Pb2SiSe4 [P2_1/c], +1.5% biaxial (001) strain at constant perpendicular cell length / GGA-PBEsol (remark: doubtful: the result may have an error that comes from the set-up or the analysis) / conduction-band effective mass 0.53 m_0
Zr2Ti2NbN5 [Immm] / GGA-PBEsol / a-axis lattice constant 3.100 Å / lattice parameter b 4.408 Å / unit-cell edge length c 15.52 Å / D_calc 6.909 g cm⁻³ / mean nearest-neighbour distance 2.169 Å / minimum first-shell distance around Ti 2.148 Å
CsKPtCl3Br3 [R3m] / GGA-PBE / single-crystal elastic constant C33 17.61 GPa / single-crystal elastic constant C44 3.97 GPa
B3P2As [I-4m2] / DFT-LDA / average volume per atom 12.0 Å3/atom
ScGe2SbTe5 [P3m1], -2% isotropic strain within the (0001) plane / HSE06 hybrid DFT / calculated direct gap Eg,dir 0.652 eV
MnFe2Ni [P4/mmm], uniaxial strain ∥ [001]: +2%, transverse dimensions constant / CHGNet 0.3.0 (machine-learned potential) / strain-induced change in total energy 2.154 meV atom⁻¹ / applied uniaxial stress (σ > 0 for tension) 3.683 GPa
monoclinic HfO2 [P21/c], -4.5% biaxial strain in the (010) plane / GGA-PBE (remark: doubtful) / strain-induced change in total energy 40.68 meV atom⁻¹
Cd2SSe [Pm], -0.5% uniaxial strain parallel to [100] / GGA-PBEsol / calculated bandgap 0.68 eV
Bi2FeAlO6 [R-3], -2% isotropic strain within the (0001) plane / SevenNet-l3i5 (machine-learned potential) / strain-induced change in total energy 3.812 meV atom⁻¹ / mean biaxial stress (tension positive) -2.568 GPa
BaSrTiHfO6 [I-4], +2% biaxial strain in the (110) plane / HSE06 hybrid DFT / calculated direct gap Eg,dir 4.011 eV
InGa4AlP6 [P3m1] / r2SCAN meta-GGA / D_calc 3.966 g cm⁻³ / mean nearest-neighbour distance 2.379 Å / a-axis lattice constant 3.895 Å / unit-cell edge length c 19.32 Å / mean distance between the phosphorus site and the 4 closest atoms 2.397 Å
CrW [Cmmm] / PET-OMat-S (machine-learned potential) / bulk modulus B 252 GPa
CdZnO2 [P4/mmm] / r2SCAN meta-GGA / mean density of states in a window of roughly ±0.2 eV centred on EF 0.059 states/eV per atom
Al2CS [R3m], +2% uniaxial strain parallel to [11-20] / GLLB-SC / calculated direct gap Eg,dir 2.785 eV
Fe3CoTe4 [P-4m2], -3% isotropic strain within the (001) plane / rev-vdW-DF2 / average volume per atom 20.7 Å3/atom
orthorhombic ruthenium diboride / GGA-PBEsol (remark: without LO-TO splitting) / highest optical phonon frequency at Γ 832 cm-1
PtPbCSn [P3m1] / MACE-MPA-0 (machine-learned potential) (remark: without LO-TO splitting) / highest optical phonon frequency at Γ 492 cm-1
Ni3Cu3Sn2 [Pm] / DFT-LDA / mean density of states in a window of roughly ±0.2 eV centred on EF 0.486 states/eV per atom
MnIn2O4 [Fd-3m], +0.75% isotropic strain within the (001) plane / AM05+U / total magnetic moment per atom 0.00 μB/atom
ZnSiN2 (zinc silicon nitride) [P-6m2] / rVV10 / average volume per atom 12.3 Å3/atom
B2 TiRu [Pm-3m], -2.4% biaxial (001) strain at constant perpendicular cell length / PET-OMAD-S (machine-learned potential) / lowest q = 0 optical phonon frequency ν_opt (minus sign if imaginary) 242.9 cm-1
rock-salt zinc oxide / GGA-PBE (remark: without LO-TO splitting) / highest optical phonon frequency at Γ 210 cm-1; vs experimental value: ZnO (P63mc): highest zone-centre phonon 552 cm⁻¹ (the silent B1 mode, at 10 K, by inelastic neutron scattering, on a single crystal)
MnFeCo2Ni4 [Pmm2], uniaxial strain ∥ [001]: +1%, transverse dimensions constant / PET-OMat-S (machine-learned potential) / strain-induced change in total energy 0.815 meV atom⁻¹ / applied uniaxial stress (σ > 0 for tension) 2.334 GPa
GaAl2P3 [P3m1] / PET-OMAD-S+D3(BJ) (machine-learned potential) / average volume per atom 19.8 Å3/atom